DFT results

orthorhombic CsLiTa₂O₆ [#38] | MACE-MPA-0+D3(BJ) (machine-learned potential) | mean atomic volume: 13.4 Å^3/atom
cubic Au₃Mg [#221] | DFT-PBE | mean atomic volume: 17.8 Å^3/atom [expt.: Au3Mg (Cmcm): volume 16.92 Å³/atom (diffraction)]